First-principles data

compound	symmetry	case	functional	remark	result	experimental value
alpha-NaVO3	C2/c	-	hybrid DFT (HSE06)	-	a-axis length 10.69 Å; length of lattice vector b 9.655 Å; cell parameter along the c axis 5.893 Å	a = 10.543, b = 9.458, c = 5.876 Å (powder XRD, on the paper's own axes)
Mn2PAs	Pmn21	-	DFT (PBEsol)	-	a-axis length 3.221 Å; length of lattice vector b 5.290 Å; cell parameter along the c axis 5.870 Å; crystal density 7.164 g/cc; mean NN distance 2.284 Å; minimum interatomic distance 2.238 Å	-
RuCu3S4	I-42m	-	DFT (r2SCAN)	-	a-axis length 5.224 Å; cell parameter along the c axis 10.31 Å	-
In5Ga3Se5S3	Cm	Cd substituting for In (site 3 of 5), 10% Cd	r²SCAN+D3(BJ)	-	a-axis length 32.92 Å; length of lattice vector b 3.875 Å; cell parameter along the c axis 6.719 Å; average distance from the dopant site to its 4 nearest neighbors 2.589 Å; per-atom volume change ΔV/V_0 -0.921 %	-
Pt3Al	P4/mbm	Ru atom occupying a Pt lattice site (site 1 of 3), 1 of 24 replaced	DFT (r2SCAN)	-	a-axis length 5.460 Å; cell parameter along the c axis 7.889 Å; average distance from the dopant site to its 12 nearest neighbors 2.745 Å; per-atom volume change ΔV/V_0 -0.322 %	-
Ga5Al2As7	I-4m2	-	DFT (PBEsol)	-	a-axis length 4.008 Å; cell parameter along the c axis 39.59 Å	-
W2AgCuAl8	P312	-	DFT (r2SCAN)	-	a-axis length 4.959 Å; cell parameter along the c axis 8.547 Å	-
CaTiSb2	R-3m	Zr substituting for Ti, 1 in 7	DFT (r2SCAN)	-	a-axis length 4.118 Å; cell parameter along the c axis 21.77 Å; average distance from the dopant site to its 6 nearest neighbors 2.927 Å; per-atom volume change ΔV/V_0 1.097 %	-
KNb3O8	Cmcm	-	hybrid DFT (HSE06)	-	a-axis length 3.785 Å; length of lattice vector b 21.46 Å; cell parameter along the c axis 8.973 Å	a = 3.799, b = 21.16, c = 8.903 Å (diffraction, on the paper's own axes)
Sr5Al6	P-6m2	Ba atom occupying a Sr lattice site (14-fold site), 1 of 20 replaced	DFT (r2SCAN)	-	a-axis length 5.872 Å; cell parameter along the c axis 10.76 Å; average distance from the dopant site to its 14 nearest neighbors 3.574 Å; per-atom volume change ΔV/V_0 0.669 %	-
weberite-type Gd3TaO7	C2221	Se atom occupying an O lattice site (site 3 of 5), 1 of 28 replaced	DFT (PBEsol)	-	a-axis length 7.695 Å; length of lattice vector b 10.66 Å; cell parameter along the c axis 7.503 Å; average distance from the dopant site to its 4 nearest neighbors 2.647 Å; per-atom volume change ΔV/V_0 3.288 %	-
CrAl	-	(110) film, about 11 Å thick	DFT (PBEsol)	doubtful	a-axis length 5.150 Å; length of lattice vector b 8.151 Å; mean NN distance 2.403 Å; vertical distance between the top and bottom atoms 9.869 Å	-
TaNbMo4P6	P-6m2	-	DFT (r2SCAN)	-	a-axis length 3.260 Å; cell parameter along the c axis 19.40 Å	-
In3AlN2P2	Cm	-	DFT (r2SCAN)	-	a-axis length 6.522 Å; length of lattice vector b 3.763 Å; cell parameter along the c axis 12.59 Å; crystal density 5.037 g/cc; mean NN distance 2.173 Å; nearest-neighbor distance averaged over In atoms 2.230 Å	-
Hf2Ge	I4/mcm	Nb atom occupying a Hf lattice site, 1 of 16 replaced	DFT (r2SCAN)	-	a-axis length 6.579 Å; cell parameter along the c axis 5.275 Å; average distance from the dopant site to its 15 nearest neighbors 3.181 Å; per-atom volume change ΔV/V_0 -0.883 %	-
A15 V3Au	-	Sb atom occupying an Au lattice site, 25% Sb doping	DFT (r2SCAN)	-	a-axis length 4.857 Å; average distance from the dopant site to its 12 nearest neighbors 2.686 Å; per-atom volume change ΔV/V_0 1.064 %	-